Simulation summary

formula  space group  system  method  remark  result  lab value
orthorhombic Sr₂PdO₃  Immm  (001) face, 19.1 Å film  HSE06@PBE  -  electron affinity 2.08 eV  -
rhombohedral Mg₄SiGe  R3̄m  -  PET-OMat-S (machine-learned potential)  -  formation energy -0.21 eV per atom  -
triclinic Bi₃Sb₃Se₄Te₅  P1  neutral Se self-interstitial, 30-atom cell  DFT-HSE06  -  calculated widest gap near the Fermi level 0.597 eV; calculated gap between filled and empty levels 0.597 eV  -
tetragonal lithium thiophosphate (Li₃PS₄)  I4̄2m  (100) face, 14.0 Å film  DFT-r2SCAN  -  ionization energy 6.04 eV  -
Sc₂Sb₂Se₃Te₃  -  isolated sheet  DFT-r2SCAN  doubtful  ionization energy 5.50 eV  -
InScAl2O6  P21/c  (010) surface, 7.7 Å film  DFT-r2SCAN  -  electron affinity 3.59 eV  -
monoclinic Mg₃CuCl₈  P2/m  isolated sheet, 2 layers  PBE+D3(BJ)  -  work function 6.84 eV  -
tetragonal SnSiGe₂  P4̄m2  neutral vacancy on the Sn sublattice, 32-atom cell  WC  -  calculated gap between filled and empty levels 0.000 eV  -
monoclinic Al₃N₂As  Cm  substitutional Ge on the As site, 1 in 5  DFT-r2SCAN  -  density of states within about 0.4 eV of the Fermi level 0.080 states/eV per atom  -
stannite CZTSe  -  substitutional I on the Se site, 1 in 20  r2SCAN0  doubtful  net spin moment of the cell 1 μB  -
CrSBr  Pmmn  -  HSE03  -  calculated band gap 1.63 eV  band gap 1.54 eV (FeOCl-type layered, scanning tunnelling spectroscopy)
rhombohedral PbCdSTe  R3m  (112̄0) face, 8.5 Å film  DFT-PBEsol  -  ionization energy 5.31 eV  -
alpha-germanium monosulfide  -  substitutional Li on the Ge site, 25% Li  DFT (LDA)  doubtful  calculated widest gap near the Fermi level 0.255 eV  undoped GeS (Pnma): band gap 1.59 eV (single crystal, room-temperature absorption)
half-Heusler ScAuSn  F4̄3m  (110) face, 9.2 Å film  DFT-PBE  -  surface energy 1.24 J/m²  -
monoclinic Si₂GeN₄  P2₁/m  -  DFT-r2SCAN  -  energy of mixing from Ge3N4 and Si3N4 in the P63/m structure 7.978 meV/atom  -
tetragonal Nb₂Cr₂CN  P4mm  -  DFT (LDA)  -  elastic constant C33 565.3 GPa; elastic constant C44 126.2 GPa; Poisson's ratio (Hill average) 0.263; longitudinal speed of sound in a polycrystal 8.289 km/s; transverse speed of sound in a polycrystal 4.703 km/s; elastic Debye temperature 702.4 K  -
orthorhombic InAl₂P₃  Imm2  neutral Al on the In site, 30-atom cell, from the pure elements  MACE-MPA-0 (machine-learned potential)  -  formation energy -0.74 eV  -
hexagonal ZrMoN₂  P6̄m2  -  optB88-vdW  -  density of states within about 0.4 eV of the Fermi level 0.448 states/eV per atom  -
trigonal Hf₃ZrS₄Se₄  P3m1  isolated sheet, 1 layer  r2SCAN+rVV10  doubtful  electron affinity 5.04 eV  -
Cu3Au-type MnNi₃  -  neutral vacancy on the Ni sublattice, 32-atom cell, Ni-rich  MACE-MPA-0 (machine-learned potential)  -  formation energy 1.70 eV  -
Cs2AgBiIBr5  I4mm  -  DFT-PBE  doubtful: it includes the strain energy of another functional's geometry  energy of mixing from Cs2AgBiBr6 and Cs2AgBiI6 in the Fm-3m structure 4.836 meV/atom  -
TaSiC2  P3m1  P substituting for C (site 1 of 6), 1 in 24  MACE-MPA-0 (machine-learned potential)  -  substitution energy 0.72 eV  -
trigonal MgCdZn₂O₄  P3m1  -  MACE-MPA-0 (machine-learned potential)  without LO-TO splitting  highest zone-center phonon 552 cm⁻¹  -
tetragonal SrCu₂Sb₂  P4/nmm  (110) face, 9.0 Å film  WC  -  work function 3.88 eV  -